compound, symmetry, case, theory, remark, result, measured
KBiHf₂Se₆, P4/mmm, -, DFT-PBEsol, doubtful: it includes the strain energy of another functional's geometry, formation enthalpy -0.85 eV per atom, -
In₂B₄N₅As, Cm, -, DFT-r2SCAN, doubtful, density of states within about 0.4 eV of the Fermi energy 0.102 states/eV per atom, -
Hf2TiNb3N6, P3m1, "+3% uniaxial strain along [11-20], other dimensions held", DFT-PBEsol, -, density of states within about 0.4 eV of the Fermi energy 0.405 states/eV per atom, -
hexagonal zinc selenide, -, -, DFT (LDA), without LO-TO splitting, ω_max(Γ) 222 cm^-1, "ZnSe (zincblende, F-43m): highest zone-centre phonon 207 cm⁻¹ (Raman scattering)"
rutile germania, P4₂/mnm, (001) in-plane biaxial strain of -0.5%, PET-OMAD-S (machine-learned potential), -, mean atomic volume 9.4 Å^3/atom, unstrained GeO2 (P42/mnm): volume 9.21 Å³/atom (diffraction)
SrPd₂Ge₂, I4/mmm, -, DFT-PBEsol, -, ρ 7.614 g/cm³; average nearest-neighbour interatomic distance 2.677 Å; unit cell dimension a 4.366 Å; length of lattice vector c 10.20 Å; Sr-site bond length averaged over the 16 nearest neighbours 3.356 Å, "a = 4.422, c = 10.131 Å (ThCr2Si2 type, polycrystal, powder X-ray diffraction)"
ScTaB₂, Pmn2₁, (010) in-plane biaxial strain of +1.5%, DFT-PBEsol, -, maximum distance from Ta to its first-shell neighbors 2.666 Å; out-of-plane strain normal to (010) -0.781 %, -
LiNbS₃, R3c, -, SevenNet-0+D3(BJ) (machine-learned potential), doubtful: the cell is unstable against strain in DFT, single-crystal elastic constant C11 64.42 GPa; single-crystal elastic constant C12 27.25 GPa; single-crystal elastic constant C13 29.22 GPa; single-crystal elastic constant C33 75.47 GPa; single-crystal elastic constant C44 -9.55 GPa, -
Cs₂PbHgBr₆, P4/mmm, at 1.5 GPa, DFT-PBE, -, volumetric change -6.342 %, -
Co₂CrFe₃O₈, R3̄m, (0001) in-plane biaxial strain of -1.5%, MACE-MPA-0 (machine-learned potential), -, mean atomic volume 11.0 Å^3/atom, -
nickel tantalate (NiTa₂O₆), P4₂/mnm, -, DFT-PBEsol, -, conduction-band effective mass 1.05 m₀, -
Sn₃Si₂GeS₁₂, P2, at 2.5 GPa, DFT-PBEsol, -, conduction-band effective mass 0.80 m₀, -
RuCo₃, P6̄m2, -, MACE-MPA-0 (machine-learned potential), -, mean atomic volume 11.8 Å^3/atom, -
LiFeP, P4/nmm, +1.5% strain applied along the [001] axis, LDA (VWN), -, density of states within about 0.2 eV of the Fermi energy 0.509 states/eV per atom, -
alpha-Zn3P2, P42/nmc, "+2% biaxial strain in the (100) plane, other dimensions held", PBE0@PBE, -, calculated band gap 1.69 eV, "unstrained Zn3P2 (tetragonal, P42/nmc): band gap 1.5 eV (direct)"
Al3PAs2, P3m1, -, DFT-PBEsol, without LO-TO splitting, ω_max(Γ) 447 cm^-1, -
ordered Mo₀.₅W₀.₅Se₂, P3̄m1, -, DFT-PBE, -, direction-averaged hole mass mh (harmonic mean) 0.922 m₀, -
ordered Hf₀.₅Ti₀.₅N, P6̄m2, -, DFT-r2SCAN, doubtful, mean Fermi velocity ⟨vF⟩ 4.661 10⁵ m/s, -
purple plague (Al2Au), Fm-3m, -, r2SCAN+SOC, -, density of states within about 0.2 eV of the Fermi energy 0.277 states/eV per atom; mean Fermi velocity ⟨vF⟩ 10.66 10⁵ m/s, -
CdHgPCl, Pmm2, (010) in-plane biaxial strain of +1.2%, PBE+D3(BJ), -, mean atomic volume 28.6 Å^3/atom, -
VSnPtSe₆, P3m1, -, DFT (LDA), doubtful: it includes the strain energy of another functional's geometry, formation enthalpy -0.40 eV per atom, -
ordered Cd₀.₁₂₅Zn₀.₈₇₅Te, R3m, (0001) in-plane biaxial strain of -1%, DFT-PBE, -, mean atomic volume 29.9 Å^3/atom, -
AuCrO₂, C2/m, -, rev-vdW-DF2, -, largest on-site spin moment 2.681 Bohr magnetons, -
MgCdCu4Si2Se8, Pm, -, DFT-PBEsol, -, formation enthalpy -0.44 eV per atom, -